DFT results

According to r²SCAN, Sc2ZnPd (space group Fm-3m) has an atomic volume of 18.2 A^3/atom.

According to r²SCAN+rVV10, Cd2MnI5Cl (space group Cm) has an atomic volume of 33.7 A^3/atom.

At the r²SCAN+rVV10 level, Ge4S5Te3 (space group P3m1) shows an atomic volume of 22.6 A^3/atom.

According to r²SCAN, CaTlInBr2Cl2 (space group Cm) has an atomic volume of 33.1 A^3/atom.

At the r²SCANh level, CdGa2S3Se (space group P1) shows an atomic volume of 23.6 A^3/atom.

According to HISS, V4N3 (space group I4/mmm) has an atomic volume of 9.0 A^3/atom.

At the DFT-LDA level, Ca2AuIn (space group P4/mmm) shows an atomic volume of 23.9 A^3/atom.

At the rigid-ion Morse (force field) level, Ba6ZrO8 (space group Fm-3m) shows an atomic volume of 21.1 A^3/atom.

When CaAg2Ge2 (I4/mmm) is measured, the volume is 20.49 Å³/atom (diffraction). According to OFR2, CaAg2Ge2 (space group I4/mmm) has an atomic volume of 19.8 A^3/atom.

At the MACE-MPA-0 (machine-learned potential) level, BeOsSi (space group I4mm) shows an atomic volume of 11.3 A^3/atom.

According to GGA-PBEsol, IrCo4 (space group I4/m) has an atomic volume of 11.1 A^3/atom.

At the r²SCAN level, LuZr4 (space group I4/m) shows an atomic volume of 24.2 A^3/atom.

According to PET-OMat-S (machine-learned potential), Rb2TiBr4I2 (space group C2/m) has an atomic volume of 38.8 A^3/atom.

At the r²SCAN level, Na2LiTlCl6 (space group Fm-3m) shows an atomic volume of 26.0 A^3/atom.

According to HSE, PbGe2 (space group C2/m) has an atomic volume of 28.4 A^3/atom.

According to vdW-DF3-opt1, Na2Be2AsP (space group C2/m) has an atomic volume of 17.7 A^3/atom.

Experiment gives NaAlSi (P4/nmm) a volume of 21.03 Å³/atom (diffraction). At the WC level, NaAlSi (space group P-6m2) shows an atomic volume of 23.7 A^3/atom.

At the vdW-DF-cx level, CsAgHfF6 (space group P312) shows an atomic volume of 21.6 A^3/atom.

At the SCAN level, Ir7In (space group Fm-3m) shows an atomic volume of 14.2 A^3/atom.

According to GGA-PBEsol, CaRh2TlSi (space group I4mm) (at 5 GPa) has an atomic volume of 18.2 A^3/atom.

According to PET-OMAD-S+D3(BJ) (machine-learned potential), Li2ZnBr2Cl2 (space group Cmm2) has an atomic volume of 22.8 A^3/atom.

According to r²SCAN+D3(BJ), Zn5TeSe4 (space group Immm) has an atomic volume of 19.4 A^3/atom.

At the TM level, BeCdGe2P4 (space group I-4) shows an atomic volume of 19.5 A^3/atom.

According to GGA-PBEsol, Fr2Au6SeS3 (space group Cm) has an atomic volume of 29.6 A^3/atom.

At the SevenNet-0 (machine-learned potential) level, LaAuZn2In (space group F222) shows an atomic volume of 21.6 A^3/atom.

At the HSE level, PtTe5 (space group P2/m) shows an atomic volume of 29.6 A^3/atom.

According to DFT-LDA, Nb3Ru (space group P4/mmm) has an atomic volume of 16.0 A^3/atom.

At the r²SCAN+SOC level, TaPt5 (space group C2/m) shows an atomic volume of 15.5 A^3/atom.

According to GGA-PBEsol, MgIn2SnN4 (space group I-42m) has an atomic volume of 14.7 A^3/atom.

At the PBEsol+D3(BJ) level, PbCd5Te6 (space group R3) shows an atomic volume of 34.8 A^3/atom.

According to SG4, CuPt-ordered Ga2AsSb (space group R3m) has an atomic volume of 25.5 A^3/atom.

According to r²SCAN, bismuth oxysulfide (space group Pnnm) has an atomic volume of 18.1 A^3/atom.